{"compound": "RaBaS2", "space_group": "R-3m", "method": "r²SCAN", "electron effective mass [m_e]": 0.46}
{"compound": "CaTe3", "space_group": "Im-3m", "method": "r²SCAN", "ΔEf [eV atom⁻¹]": -0.85}
{"compound": "BaPb", "space_group": "Cmcm", "method": "r²SCAN+rVV10", "solar-weighted absorptance of a planar surface [%]": 56, "plasmonic quality factor −ε1/ε2 at 800 nm": 0.00}
{"compound": "ZrIn3", "space_group": "I4/mmm", "method": "r²SCAN", "density ρ [g/cc]": 8.08, "energy relative to competing phases [meV per atom]": -15, "atomization energy per atom [eV atom⁻¹]": 3.56, "density of states at the Fermi energy [per eV per atom]": 0.32}
{"compound": "Fe2N", "space_group": "P-3m1", "method": "r²SCAN", "computed band gap [eV]": 0.00}
{"compound": "PbNbSe2", "space_group": "P-6m2", "method": "r²SCAN", "volume [A^3/atom]": 24.6}
{"compound": "MgCdAs4", "space_group": "F222", "method": "HSE06", "net spin moment [Bohr magnetons per atom]": 0.00}
{"compound": "ScTi2B6", "space_group": "P6/mmm", "method": "r²SCAN", "volume [A^3/atom]": 9.0}
{"compound": "MoPb12S2", "space_group": "P-3m1", "method": "r²SCAN+rVV10", "ΔEf [eV atom⁻¹]": -0.14}
{"compound": "Th6SiP7", "space_group": "R3", "method": "r²SCAN", "density ρ [g/cc]": 8.29, "energy relative to competing phases [meV per atom]": 106, "atomization energy per atom [eV atom⁻¹]": 6.03, "density of states at the Fermi energy [per eV per atom]": 0.48}
{"compound": "GaB2F7", "space_group": "C2", "method": "r²SCAN+rVV10", "net spin moment [Bohr magnetons per atom]": 0.00}
{"compound": "SrTe2", "space_group": "P4/nmm", "method": "r²SCAN+rVV10", "computed band gap [eV]": 0.00}
{"compound": "chalcopyrite copper gallium ditelluride", "method": "r²SCAN with spin-orbit coupling", "r2SCAN valence-band split-off energy [eV]": 0.560, "valence-band-edge spin splitting calculated with r²SCAN [meV]": 1, "r2SCAN-calculated Rashba SOC parameter α of the VB edge [eV Å]": 0.10, "fraction of the valence-band-edge spin texture along a single axis (r2SCAN) [%]": 50, "overall single-axis fraction of the VBM spin texture (r2SCAN) [%]": 50}
{"compound": "Li2NiSn2", "space_group": "I4_1/amd", "method": "r²SCAN, from the optical spectrum", "free-carrier plasma energy [eV]": 5.47}
{"compound": "RbNa2Au3Bi2", "space_group": "P-3m1", "method": "r²SCAN+rVV10", "net spin moment [Bohr magnetons per atom]": 0.00}
{"compound": "CoGa3", "space_group": "P4_2/mnm", "method": "r²SCAN", "ΔEf [eV atom⁻¹]": -0.19, "lab value": "formation enthalpy -0.305 eV per atom (give or take 0.023, by high-temperature direct synthesis calorimetry)"}